How well do first-principles methods describe AlSi2ON3 (P63/m)?

Density. Calculations give 3.13 g/cm³ with r²SCAN and 3.17 g/cm³ with HSEsol. Experiment gives 3.112 g/cm³ (β, calculated from lattice parameters).

Band gap. Calculations give 3.86 eV with r²SCAN, 5.98 eV with DD-r²SCANH and 4.76 eV with HSEsol. Experiment gives 6.2 eV (beta-sialon, ceramic).

Young's modulus. Calculations give 257 GPa with r²SCAN. In the lab it is 230 GPa (β, ceramic).